Computed values

When KAgBr$_{2}$ (space group #164) (+0.75% equibiaxial strain in (0001)) is calculated with LDA, the volume per atom is 27.1 Å3/atom. When Ga$_{2}$TeSe (space group #160) (P = 4 GPa) is calculated with SevenNet-0+D3(BJ) (machine-learned potential), the volume per atom is 24.5 Å3/atom. When ZnAl6SiN8 (space group Pm) (-1.5% biaxial strain in the (010) plane) is calculated with PBE, the volume per atom is 10.4 Å3/atom. When ZnTe (space group F-43m) is calculated with r²SCAN, the volume per atom is 28.6 Å3/atom. In experiments on it, the volume is 28.22 Å³/atom (diffraction). When BeZnTe$_{2}$ (space group #156) is calculated with AM05, the volume per atom is 25.2 Å3/atom. We ran AM05 on 2H-SiC (+1.2% equibiaxial strain in (10-10)) and found that its volume per atom is 10.7 Å3/atom. In the lab, unstrained SiC (P63mc) shows a volume of 10.34 Å³/atom (diffraction). We ran PBE on InSc$_{3}$O$_{6}$ (space group #8) (+1.2% equibiaxial strain in (010)) and found that its volume per atom is 12.8 Å3/atom. When Ba$_{3}$C (space group #193) (-1% equibiaxial strain in (0001)) is calculated with PBE, the volume per atom is 47.3 Å3/atom. We ran r²SCAN on InAlSb$_{2}$ (space group #156) (+1% equibiaxial strain in (0001)) and found that its volume per atom is 32.8 Å3/atom. We ran vdW-DF-cx on GeSnSSe (space group #160) (P = 8 GPa) and found that its volume per atom is 21.3 Å3/atom. We ran r²SCAN on NbMo$_{3}$N$_{4}$ (space group #187) (-1% equibiaxial strain in (10-10)) and found that its volume per atom is 10.1 Å3/atom. We ran LDA on Ga$_{6}$P$_{5}$As (space group #115) and found that its volume per atom is 20.0 Å3/atom. We ran r²SCAN on Zr$_{7}$P$_{4}$O$_{8}$ (space group #2) and found that its volume per atom is 16.2 Å3/atom. When TaNbP$_{2}$ (space group #5) is calculated with PET-OMAD-S (machine-learned potential), the volume per atom is 15.5 Å3/atom. When rhombohedral Sb (space group R-3m) (-2% biaxial strain in the (10-10) plane) is calculated with vdW-DF-C09, the volume per atom is 30.1 Å3/atom. Measurements on unstrained Sb (R-3m) find a volume of 29.96 Å³/atom (4 K, diffraction). When Li2GaAlTe4 (space group I-4) is calculated with PBE, the volume per atom is 30.7 Å3/atom.